Relaxed structures from a DFT study of interstitial Ru in La2O3 (Ia-3)

They can include metastable forms and reference structures, such as a clean host or a free molecule. Learned potentials proposed many of the starting structures, and made any amorphous part.

A periodic cell (La32O48Ru, charge +5, net moment 3 μB), relaxed in DD-RSH-CAM:
81
Lattice="0 0 -11.3787 0 11.3787 0 11.3787 0 0" pbc="T T T"
La 2.846 3.152 -11.37
La 5.684 11.364 -11.372
O 7.228 4.259 -10.287
O 4.114 1.464 -10.219
O 1.546 7.13 -10.165
O 10.163 1.543 -9.921
O 1.175 4.074 -9.906
O 4.42 9.767 -9.945
O 7.109 1.25 -9.772
O 4.214 4.548 -9.837
O 9.287 9.736 -9.84
O 1.41 10.281 -9.825
O 7.215 7.762 -9.741
O 9.74 7.212 -9.286
La 5.617 2.866 -8.874
La 0.288 8.534 -8.77
La 3.155 0.047 -8.553
La 8.768 0.284 -8.517
La 8.284 5.383 -8.54
La 2.518 5.621 -8.503
Ru 8.526 8.523 -8.528
La 5.386 8.512 -8.286
La 0.057 2.801 -8.182
O 7.313 9.834 -7.77
O 9.944 4.417 -7.285
O 9.837 9.284 -7.316
O 1.46 1.119 -7.22
O 4.263 6.765 -7.232
O 7.766 7.31 -7.217
O 4.499 1.593 -7.15
O 6.89 4.125 -7.135
O 1.254 7.28 -7.111
O 4.126 9.915 -6.892
O 9.824 1.407 -6.77
O 1.56 4.203 -6.838
La 2.827 2.513 -5.687
La 11.369 5.682 -5.685
La 0.058 0.054 -5.578
La 5.577 0.055 -5.618
La 8.55 3.152 -5.627
La 5.614 5.573 -5.617
La 2.869 8.175 -5.619
La 8.516 8.765 -5.389
O 7.218 1.457 -4.554
O 4.128 4.217 -4.537
O 1.598 9.901 -4.502
O 9.768 7.106 -4.421
O 6.769 9.819 -4.265
O 1.138 1.542 -4.223
O 10.217 4.109 -4.21
O 4.552 7.216 -4.215
O 4.221 1.136 -4.131
O 7.149 4.497 -4.08
O 1.467 6.833 -4.114
O 9.918 10.16 -4.129
La 5.686 2.825 -3.159
La 0.049 8.5 -3.16
La 8.178 0.055 -2.872
La 8.874 5.612 -2.806
La 3.157 5.681 -2.85
La 2.516 11.365 -2.83
La 11.367 2.844 -2.519
La 5.624 8.548 -2.518
O 9.904 1.171 -1.6
O 4.206 10.214 -1.564
O 6.835 1.559 -1.468
O 4.534 4.125 -1.455
O 1.453 4.532 -1.547
O 7.134 6.887 -1.55
O 1.122 9.831 -1.462
O 10.284 7.227 -1.413
O 7.285 9.941 -1.257
O 4.075 7.144 -1.177
O 1.545 1.45 -1.142
O 9.834 4.21 -1.124
La 8.536 8.28 -0.289
La 0.059 0.095 -0.06
La 8.502 2.514 -0.052
La 0.096 5.611 -0.061
La 5.616 5.613 -0.101
La 2.805 8.87 -0.059

A periodic cell (La32O48Ru, charge +4, net moment 2 μB), relaxed in DD-RSH-CAM:
81
Lattice="0 0 -11.3787 0 11.3787 0 11.3787 0 0" pbc="T T T"
La 2.851 3.162 -11.362
La 5.692 11.361 -11.367
O 7.228 4.245 -10.281
O 4.114 1.462 -10.216
O 1.538 7.141 -10.173
O 10.183 1.563 -9.932
O 1.168 4.084 -9.91
O 4.434 9.762 -9.946
O 9.436 9.763 -9.884
O 7.127 1.236 -9.786
O 4.217 4.547 -9.825
O 7.166 7.616 -9.761
O 1.436 10.291 -9.832
O 9.746 7.199 -9.228
La 5.634 2.852 -8.879
La 0.248 8.573 -8.772
La 3.17 0.034 -8.544
La 8.822 0.236 -8.536
La 8.231 5.432 -8.521
La 2.505 5.633 -8.512
Ru 8.526 8.523 -8.528
La 5.425 8.473 -8.285
La 0.04 2.814 -8.178
O 7.306 9.847 -7.83
O 9.926 4.432 -7.27
O 9.886 9.43 -7.296
O 1.457 1.121 -7.231
O 4.239 6.755 -7.224
O 7.617 7.283 -7.173
O 4.505 1.584 -7.147
O 6.869 4.104 -7.126
O 1.239 7.284 -7.112
O 4.136 9.904 -6.883
O 9.824 1.423 -6.775
O 1.558 4.205 -6.841
La 2.823 2.506 -5.694
La 11.361 5.686 -5.689
La 0.036 0.034 -5.605
La 5.582 0.041 -5.622
La 8.544 3.156 -5.629
La 5.638 5.596 -5.633
La 2.862 8.175 -5.629
La 8.534 8.768 -5.479
O 7.222 1.446 -4.55
O 4.133 4.216 -4.54
O 1.59 9.902 -4.506
O 9.777 7.12 -4.442
O 6.79 9.806 -4.282
O 1.133 1.538 -4.225
O 10.216 4.112 -4.204
O 4.548 7.218 -4.218
O 4.218 1.13 -4.135
O 7.15 4.502 -4.073
O 1.464 6.835 -4.104
O 9.922 10.168 -4.125
La 5.692 2.826 -3.167
La 0.035 8.51 -3.155
La 8.182 0.025 -2.874
La 3.171 5.687 -2.85
La 8.871 5.642 -2.804
La 2.504 11.36 -2.827
La 11.361 2.843 -2.512
La 5.639 8.535 -2.524
O 9.903 1.166 -1.605
O 7.131 6.878 -1.554
O 4.211 10.21 -1.573
O 6.836 1.555 -1.475
O 4.541 4.129 -1.452
O 1.457 4.537 -1.542
O 1.125 9.828 -1.461
O 10.261 7.241 -1.396
O 4.084 7.144 -1.172
O 7.275 9.926 -1.237
O 1.54 1.452 -1.138
O 9.83 4.221 -1.127
La 8.518 8.278 -0.199
La 0.092 5.627 -0.057
La 5.638 5.633 -0.074
La 0.036 0.07 -0.044
La 8.506 2.511 -0.05
La 2.81 8.87 -0.05

A periodic cell (La32O48Ru, charge +3, net moment 1 μB), relaxed in DD-RSH-CAM:
81
Lattice="0 0 -11.3787 0 11.3787 0 11.3787 0 0" pbc="T T T"
La 2.854 3.179 -11.369
La 5.694 11.371 -11.373
O 7.232 4.253 -10.276
O 4.113 1.474 -10.221
O 1.565 7.142 -10.196
O 10.197 1.565 -9.924
O 1.176 4.096 -9.909
O 4.463 9.784 -9.939
O 9.478 9.788 -9.922
O 7.128 1.225 -9.785
O 4.223 4.556 -9.827
O 7.145 7.587 -9.788
O 1.434 10.276 -9.835
O 9.789 7.144 -9.478
La 5.649 2.865 -8.882
La 0.174 8.55 -8.809
La 3.173 0.029 -8.551
La 8.257 5.514 -8.551
La 8.809 0.173 -8.516
La 2.515 5.658 -8.516
Ru 8.534 8.533 -8.533
La 5.514 8.516 -8.257
La 0.039 2.823 -8.183
O 7.279 9.922 -7.588
O 9.939 4.462 -7.282
O 9.923 9.479 -7.279
O 1.465 1.131 -7.24
O 4.512 1.59 -7.157
O 4.254 6.79 -7.232
O 6.871 4.122 -7.142
O 1.226 7.282 -7.127
O 7.589 7.278 -7.144
O 4.123 9.924 -6.87
O 9.835 1.434 -6.791
O 1.575 4.214 -6.846
La 5.622 0.036 -5.655
La 2.833 2.508 -5.698
La 8.552 3.173 -5.659
La 5.655 5.62 -5.652
La 11.372 5.693 -5.694
La 0.037 0.032 -5.62
La 2.866 8.184 -5.649
La 8.516 8.809 -5.515
O 7.24 1.466 -4.558
O 4.145 4.227 -4.549
O 9.784 7.127 -4.462
O 1.592 9.909 -4.512
O 6.791 9.833 -4.254
O 1.139 1.543 -4.228
O 10.222 4.112 -4.214
O 4.557 7.24 -4.222
O 4.228 1.139 -4.145
O 7.158 4.512 -4.097
O 1.475 6.845 -4.114
O 9.925 10.195 -4.123
La 5.698 2.832 -3.179
La 0.03 8.515 -3.174
La 8.184 0.039 -2.867
La 3.18 5.696 -2.854
La 8.883 5.648 -2.823
La 2.508 11.369 -2.834
La 11.368 2.854 -2.508
La 5.659 8.551 -2.513
O 9.909 1.174 -1.591
O 7.143 6.87 -1.565
O 4.213 10.22 -1.575
O 6.847 1.575 -1.473
O 4.549 4.144 -1.46
O 1.46 4.548 -1.544
O 1.131 9.826 -1.465
O 10.276 7.232 -1.434
O 4.096 7.157 -1.176
O 7.283 9.94 -1.226
O 1.544 1.46 -1.139
O 9.827 4.222 -1.131
La 8.55 8.257 -0.173
La 5.652 5.656 -0.068
La 0.033 0.068 -0.037
La 8.517 2.515 -0.028
La 0.068 5.651 -0.033
La 2.823 8.882 -0.038

A periodic cell (La32O48Ru, charge +2), relaxed in DD-RSH-CAM:
81
Lattice="0 0 -11.3787 0 11.3787 0 11.3787 0 0" pbc="T T T"
La 2.849 3.19 -11.37
O 7.241 4.245 -10.263
O 4.108 1.48 -10.221
O 1.574 7.14 -10.2
O 9.58 9.812 -9.973
O 10.2 1.573 -9.927
O 1.169 4.104 -9.908
O 4.477 9.797 -9.943
O 7.124 1.211 -9.797
O 4.226 4.555 -9.821
O 7.094 7.486 -9.812
O 1.443 10.263 -9.826
O 9.813 7.093 -9.58
La 5.662 2.865 -8.88
La 0.123 8.542 -8.816
La 3.175 0.023 -8.549
La 8.816 0.122 -8.525
La 8.251 5.566 -8.542
La 2.513 5.663 -8.517
Ru 8.533 8.533 -8.533
La 5.566 8.525 -8.251
La 0.026 2.822 -8.187
O 7.254 9.973 -7.486
O 9.942 4.476 -7.269
O 9.973 9.58 -7.254
O 1.462 1.133 -7.246
O 4.52 1.583 -7.159
O 4.246 6.803 -7.241
O 6.867 4.114 -7.141
O 1.211 7.269 -7.124
O 7.486 7.254 -7.093
O 4.115 9.925 -6.867
O 9.827 1.442 -6.803
O 1.58 4.206 -6.846
La 5.647 0.011 -5.677
La 2.84 2.496 -5.697
La 8.549 3.175 -5.664
La 5.677 5.646 -5.676
La 0.003 5.685 -5.685
La 2.865 8.186 -5.662
La 0.012 0.01 -5.647
La 8.525 8.816 -5.566
O 7.246 1.461 -4.555
O 4.145 4.231 -4.553
O 9.797 7.123 -4.476
O 1.585 9.907 -4.519
O 1.135 1.542 -4.232
O 10.221 4.107 -4.207
O 4.556 7.246 -4.226
O 6.804 9.826 -4.246
O 4.232 1.135 -4.145
O 7.159 4.52 -4.104
O 1.482 6.845 -4.108
O 9.927 10.199 -4.115
La 5.697 2.839 -3.192
La 0.024 8.517 -3.176
La 8.187 0.025 -2.864
La 3.191 5.697 -2.848
La 8.88 5.662 -2.823
La 2.497 11.369 -2.84
La 11.37 2.848 -2.497
La 5.664 8.549 -2.513
O 9.908 1.168 -1.584
O 7.14 6.867 -1.573
O 4.207 10.22 -1.58
O 6.846 1.58 -1.482
O 4.553 4.146 -1.457
O 1.457 4.553 -1.542
O 1.133 9.82 -1.462
O 10.263 7.24 -1.443
O 4.104 7.158 -1.168
O 7.269 9.942 -1.211
O 1.542 1.456 -1.135
O 9.821 4.225 -1.133
La 8.542 8.25 -0.122
La 0.011 0.04 -0.012
La 5.686 0.003 -0.004
La 8.517 2.512 -0.024
La 0.041 5.676 -0.011
La 5.677 5.676 -0.041
La 2.823 8.879 -0.026

A periodic cell (La32O48Ru, charge +1, net moment 1 μB), relaxed in DD-RSH-CAM:
81
Lattice="0 0 -11.3787 0 11.3787 0 11.3787 0 0" pbc="T T T"
La 2.853 3.2 -11.373
La 0.013 5.683 -11.375
O 9.852 9.99 -10.263
O 4.113 1.482 -10.221
O 7.263 4.255 -10.227
O 1.577 7.143 -10.216
O 10.206 1.623 -9.934
O 1.16 4.106 -9.905
O 4.501 9.791 -9.931
O 7.138 1.193 -9.811
O 4.238 4.558 -9.801
O 7.058 7.424 -9.782
O 1.504 10.266 -9.834
O 9.824 7.089 -9.631
La 5.682 2.856 -8.88
La 0.115 8.571 -8.862
La 8.86 0.075 -8.597
La 3.187 0.018 -8.549
La 8.207 5.613 -8.469
La 2.501 5.668 -8.517
Ru 8.534 8.533 -8.534
La 0.007 2.83 -8.187
La 5.573 8.496 -8.205
O 7.243 9.977 -7.436
O 1.45 1.128 -7.265
O 9.93 4.494 -7.255
O 10.008 9.642 -7.285
O 4.528 1.58 -7.162
O 4.184 6.8 -7.232
O 6.861 4.063 -7.133
O 1.187 7.274 -7.137
O 4.111 9.923 -6.85
O 9.805 1.433 -6.84
O 1.575 4.205 -6.845
O 7.214 7.076 -6.804
La 5.676 0.004 -5.692
La 2.836 2.487 -5.694
La 8.542 3.157 -5.663
La 5.663 5.649 -5.674
La 0 5.692 -5.684
La 2.845 8.178 -5.662
La 11.366 11.368 -5.676
La 8.498 8.788 -5.605
O 7.254 1.452 -4.542
O 4.075 4.187 -4.481
O 9.802 7.124 -4.481
O 1.558 9.901 -4.542
O 1.124 1.539 -4.257
O 4.239 1.116 -4.157
O 10.219 4.108 -4.215
O 4.525 7.247 -4.205
O 6.816 9.819 -4.244
O 7.151 4.494 -4.083
O 1.472 6.849 -4.1
O 9.911 10.191 -4.126
La 5.683 2.834 -3.18
La 0.011 8.522 -3.175
La 8.194 0.019 -2.861
La 2.5 11.369 -2.862
La 3.189 5.697 -2.825
La 8.874 5.668 -2.827
La 0.005 2.853 -2.508
La 5.677 8.543 -2.513
O 9.917 1.193 -1.605
O 7.157 6.874 -1.562
O 4.217 10.217 -1.588
O 6.849 1.579 -1.474
O 1.45 4.571 -1.531
O 1.163 9.819 -1.483
O 4.564 4.147 -1.431
O 10.251 7.248 -1.444
O 1.613 1.5 -1.207
O 7.265 9.942 -1.207
O 9.814 4.235 -1.146
O 4.131 7.166 -1.146
La 8.569 8.278 -0.083
La 0.025 0.037 -0.014
La 8.525 2.531 -0.025
La 5.7 5.697 -0.012
La 2.842 8.888 -0.026
La 5.688 11.375 -0.004

A periodic cell (La32O48Ru), relaxed in DD-RSH-CAM:
81
Lattice="0 0 -11.3787 0 11.3787 0 11.3787 0 0" pbc="T T T"
La 0.04 0.005 -11.366
La 8.545 2.465 -11.371
La 5.626 5.416 -11.365
La 11.352 5.635 -11.366
La 2.817 3.063 -11.341
La 5.866 11.16 -11.294
Ru 5.671 8.128 -11.068
O 4.141 1.32 -10.18
O 1.523 7.079 -10.209
O 9.984 9.918 -10.228
O 7.308 4.227 -10.131
O 7.048 9.334 -9.985
O 4.421 9.516 -9.987
O 10.207 1.541 -9.915
O 1.145 4.029 -9.909
O 7.176 1.167 -9.783
O 4.203 4.363 -9.752
O 9.828 6.846 -9.778
O 1.488 10.163 -9.797
La 0.009 8.488 -8.859
La 5.691 2.732 -8.825
La 8.783 11.204 -8.614
La 2.519 5.637 -8.529
La 3.173 11.299 -8.55
La 8.298 5.56 -8.438
La 11.366 2.749 -8.195
La 5.725 8.585 -8.151
O 1.481 1.099 -7.31
O 9.915 4.473 -7.254
O 4.207 6.745 -7.207
O 10.201 9.727 -7.171
O 4.514 1.527 -7.142
O 6.886 4.036 -7.096
O 1.172 7.21 -7.136
O 7.174 10.249 -7.13
O 7.285 7.096 -6.951
O 4.131 9.859 -6.872
O 9.787 1.415 -6.832
O 1.565 4.178 -6.849
La 2.839 2.47 -5.695
La 8.537 3.115 -5.655
La 0.029 5.646 -5.668
La 5.676 5.632 -5.682
La 2.862 8.127 -5.684
La 8.54 8.841 -5.689
La 5.682 11.346 -5.658
La 11.377 11.325 -5.729
O 1.602 9.865 -4.555
O 7.223 1.479 -4.537
O 4.086 4.201 -4.499
O 9.787 7.093 -4.518
O 1.14 1.559 -4.258
O 6.872 9.774 -4.259
O 10.191 4.114 -4.182
O 4.542 7.214 -4.195
O 9.943 10.169 -4.16
O 4.202 1.152 -4.107
O 1.489 6.79 -4.099
O 7.13 4.531 -4.016
La 5.675 2.773 -3.153
La 0.008 8.498 -3.204
La 8.271 0.037 -2.905
La 2.514 11.334 -2.855
La 8.897 5.646 -2.827
La 3.202 5.653 -2.818
La 0.022 2.822 -2.512
La 5.706 8.58 -2.54
O 4.232 10.19 -1.657
O 9.958 1.176 -1.577
O 1.466 4.498 -1.551
O 4.457 4.017 -1.454
O 10.272 7.193 -1.517
O 1.115 9.79 -1.505
O 6.889 1.568 -1.443
O 7.457 9.979 -1.394
O 1.602 1.441 -1.188
O 9.78 4.202 -1.169
O 7.009 7.005 -1.167
O 4.196 7.12 -1.054
La 8.626 8.369 -0.017
La 2.753 8.784 -0.035

A periodic cell (La32O48Ru, charge +6, net moment 4 μB), relaxed in HSE06:
81
Lattice="0 0 -11.3787 0 11.3787 0 11.3787 0 0" pbc="T T T"
O 7.25 4.266 -10.284
O 4.115 1.462 -10.224
O 1.52 7.142 -10.19
O 4.472 9.734 -9.954
O 10.181 1.574 -9.928
O 1.195 4.079 -9.927
O 4.24 4.574 -9.858
O 7.12 1.271 -9.788
O 7.339 7.67 -9.789
O 9.32 9.77 -9.818
O 1.427 10.26 -9.8
O 9.602 7.205 -9.426
La 5.612 2.869 -8.884
La 0.301 8.544 -8.83
La 3.176 0.049 -8.555
La 8.781 0.361 -8.531
La 8.252 5.348 -8.506
La 2.534 5.628 -8.537
Ru 8.539 8.611 -8.471
La 5.388 8.499 -8.275
La 0.086 2.82 -8.193
O 7.32 9.892 -7.769
O 9.958 4.452 -7.302
O 4.274 6.777 -7.256
O 9.857 9.275 -7.287
O 1.477 1.114 -7.241
O 4.518 1.581 -7.161
O 1.241 7.313 -7.16
O 7.731 7.354 -7.219
O 6.885 4.101 -7.128
O 1.59 4.219 -6.86
O 4.179 9.882 -6.921
O 9.844 1.43 -6.778
La 2.841 2.516 -5.7
La 0.014 5.684 -5.692
La 0.075 0.048 -5.605
La 5.615 0.061 -5.631
La 8.568 3.148 -5.616
La 5.629 5.585 -5.616
La 2.876 8.18 -5.635
La 8.518 8.748 -5.333
O 7.242 1.458 -4.573
O 4.141 4.219 -4.549
O 1.626 9.909 -4.524
O 9.796 7.106 -4.425
O 6.783 9.826 -4.257
O 1.152 1.538 -4.24
O 10.237 4.112 -4.226
O 4.572 7.226 -4.231
O 4.238 1.135 -4.147
O 7.162 4.513 -4.082
O 1.492 6.841 -4.138
O 9.931 10.157 -4.128
La 5.697 2.825 -3.17
La 0.089 8.512 -3.169
La 8.202 0.075 -2.881
La 3.171 5.683 -2.867
La 8.889 5.615 -2.816
La 2.54 11.371 -2.839
La 0.011 2.844 -2.545
La 5.633 8.553 -2.526
O 9.932 1.163 -1.602
O 1.475 4.528 -1.572
O 7.189 6.932 -1.55
O 4.219 10.217 -1.568
O 6.853 1.574 -1.482
O 4.561 4.131 -1.474
O 1.13 9.839 -1.456
O 10.325 7.24 -1.436
O 7.297 9.966 -1.259
O 1.567 1.46 -1.153
O 4.097 7.142 -1.176
O 9.848 4.215 -1.146
La 8.62 8.346 -0.375
La 0.079 0.116 -0.069
La 8.52 2.538 -0.073
La 0.106 5.595 -0.09
La 5.651 5.613 -0.122
La 2.831 8.863 -0.077
La 5.697 0.003 -0.008
La 2.871 3.157 -0.01

A periodic cell (La32O48Ru, charge +1, atomic moments summing to 1 μB), relaxed in r2SCAN:
81
Lattice="0 0 -11.3787 0 11.3787 0 11.3787 0 0" pbc="T T T"
La 5.689 5.711 -11.374
La 11.35 11.374 -11.356
O 7.254 4.246 -10.254
O 4.104 1.478 -10.221
O 1.632 7.131 -10.206
O 9.651 9.788 -10.007
O 10.188 1.568 -9.909
O 1.193 4.076 -9.924
O 9.99 6.803 -9.861
O 4.495 9.809 -9.939
O 7.115 1.209 -9.801
O 4.239 4.549 -9.809
O 7.088 7.427 -9.828
O 1.434 10.228 -9.793
La 5.666 2.868 -8.858
La 0.082 8.466 -8.845
La 8.3 5.595 -8.57
La 3.149 0.032 -8.544
La 8.766 0.095 -8.498
La 2.539 5.659 -8.522
Ru 8.532 8.534 -8.533
La 0.021 2.824 -8.209
La 5.605 8.603 -8.222
O 1.448 1.142 -7.257
O 9.951 4.483 -7.265
O 4.254 6.84 -7.274
O 6.88 4.121 -7.157
O 9.977 9.642 -7.239
O 7.075 10.266 -7.206
O 4.494 1.617 -7.142
O 1.192 7.26 -7.128
O 7.414 7.28 -7.06
O 4.056 9.938 -6.86
O 9.811 1.444 -6.813
O 1.583 4.213 -6.845
La 5.643 0.018 -5.661
La 2.827 2.52 -5.673
La 8.547 3.164 -5.675
La 5.716 5.694 -5.711
La 11.377 5.683 -5.685
La 2.862 8.195 -5.677
La 11.376 11.357 -5.695
La 8.488 8.855 -5.562
O 4.147 4.263 -4.576
O 7.249 1.483 -4.532
O 9.78 7.13 -4.509
O 1.584 9.905 -4.535
O 1.103 1.529 -4.241
O 10.222 4.095 -4.217
O 4.576 7.275 -4.242
O 6.794 9.836 -4.181
O 4.186 1.203 -4.065
O 7.162 4.549 -4.131
O 1.482 6.841 -4.106
O 9.918 10.218 -4.109
La 5.696 2.87 -3.18
La 0.016 8.518 -3.186
La 3.2 5.697 -2.855
La 8.191 0.033 -2.847
La 8.873 5.657 -2.84
La 2.488 11.373 -2.835
La 11.37 2.821 -2.509
La 5.67 8.552 -2.504
O 9.904 1.142 -1.557
O 1.501 4.487 -1.624
O 7.147 6.851 -1.58
O 4.205 10.228 -1.582
O 6.845 1.597 -1.471
O 10.271 7.234 -1.507
O 4.583 4.16 -1.448
O 1.112 9.794 -1.448
O 9.817 4.208 -1.157
O 4.103 7.164 -1.154
O 7.284 9.94 -1.18
O 1.54 1.427 -1.114
La 8.577 8.215 -0.126
La 5.689 0.008 -0.002
La 8.523 2.528 -0.011
La 2.859 3.17 -0.014
La 0.045 5.674 -0.029
La 2.825 8.873 -0.012
